DFT results

* PrZnSn (Pnma): r²SCAN atomic volume 24.6 A^3/atom
* Li$_{2}$SnTeO$_{6}$ (#34): HSE06 atomic volume 10.9 A^3/atom [experiment: volume 10.89 Å³/atom (diffraction)]
* InSbSe (#6): r²SCAN net magnetization 0.00 μ_B/atom
* Hf$_{4}$CN (#109): r²SCAN+rVV10 ρ$_{calc}$ 13.05 g/cm^3, formation energy with respect to competing phases 38 meV per atom, crystal binding energy relative to isolated atoms 7.62 eV per atom, total DOS at the Fermi energy 0.42 per eV per atom